## LaLuAl2O6 (R3), (11-20) surface, against: SiC
band alignment (HSE06, as a correction to r2SCAN) results
barrier for electrons from cubic SiC by HSE06: 3.55 eV
barrier for holes from cubic SiC by HSE06: 0.98 eV
limiting barrier from cubic SiC by HSE06: 0.98 eV

## TiAsSeS (P$\bar{3}$m1, trigonal)
r2SCAN results
energy of formation: -1.1 eV/atom

## Cs2NaBiCl6 (Fm-3m)
DD-RSH-CAM with spin-orbit coupling results
calculated band gap: 5.3 eV
observed: optical gap 3.42 eV (UV-vis absorption)

## ZrGa(112) (I4$_{1}$/amd, tetragonal)
r2SCAN results
surface energy: 1.7 J/m2

## In2O3: In2O3 with 1 N, 2 O and 1 H added, structure cf1811
PBEsol results
energy from the start: -0.07 eV

## CsBa$_{3}$(N$_{3}$)Te$_{3}$ (P2/m, monoclinic), $\mathrm{H_{i}}$
the study of a defect (r2SCAN, against HSE06's band edges) results
defect's formation energy in mid-gap, under the growth that favours it: 1.73 eV
formation energy of interstitial H⁺ at the valence-band top: 0.67 eV

## Au Σ5(310) with Zr
PBE results
boundary energy: 0.108 J/m²
work of separation: 1.56 J/m²
segregation energy of the least bound solute: -0.539 eV
boundary expansion: 1.18 Å

## zirconium nitride fluoride (P2$_{1}$/c, monoclinic)
HSE06 results
calculated least direct gap: 3.75 eV

## zirconium diphosphide(001) (Pnma, orthorhombic)
r2SCAN results
surface energy: 1.4 J/m2

## Rh$_{2}$SnGe (P2$_{1}$/c, monoclinic)
r2SCAN results
net moment: 0.0 μB/atom

## Cs$_{3}$AlTe$_{3}$ (P2$_{1}$/c, monoclinic)
HSE06 results
calculated band gap: 3.1 eV

## AcS (Fm-3m)
PBE results
energy of formation: -2.0 eV/atom

## TlAs$_{2}$O$_{6}$ (P$\bar{3}$1m, trigonal)
r2SCAN results
density: 6.53 g/cm³
energy above competing phases: -36 meV/atom
cohesive energy: 4.00 eV/atom

## rubidium fluoroborate (P$\bar{4}$3m, cubic)
r2SCAN results
net moment: 0.0 μB/atom

## LaCu5 (Cmcm)
PBE results
net moment: 0.0 μB/atom

## scheelite-type PbThV$_{2}$O$_{8}$ (I$\bar{4}$, tetragonal), $\mathrm{N_{O}}$
r2SCAN, against HSE06's band edges results
defect's donor level, below the conduction-band bottom: 2.35 eV
defect's acceptor level, above the valence-band top: 1.17 eV
defect's deepest level, from the nearer band edge: 1.17 eV

## LaYSe$_{3}$ (Pnma, orthorhombic)
r2SCAN results
net moment: 0.0 μB/atom

## SiO2: α-quartz with 1 B and 2 N added, and 1 O and 1 Si removed, structure 57e462
PBEsol results
energy from the start: -1.68 eV

## P in Ge(001) at +2% strain under Br at Δμ = −0.03 eV
r2SCAN results
surface energy: 0.248 J/m²
clearing potential: -0.872 eV
mean surface stress: -0.0694 N/m
distance to a phase boundary: 0.80 eV
segregation energy: -0.473 eV

## TiN: the TiN(001) surface with 1 Cl and 2 H added, and 1 N removed, structure c734c3
PBEsol results
energy from the start: -2.36 eV

## LiPtIn2 (Fm-3m)
r2SCAN results
volume: 18 Å³/atom

## H3CO–Si(NH)–O–Si–CN dimers at +1.5% strain
PBE results
strain and crowding energy: 0.66 eV per dimer
ionisation energy: 5.35 eV

## LaCo$_{2}$Ga$_{8}$ (Pbam, orthorhombic), compare: mixture
RPBE results
volume in RPBE: 17.24 Å³ per atom
formation energy in RPBE: -0.365 eV per atom

## Pa$_{3}$Al(001) (I4/mmm, tetragonal)
r2SCAN+rVV10 results
surface energy: 2.0 J/m2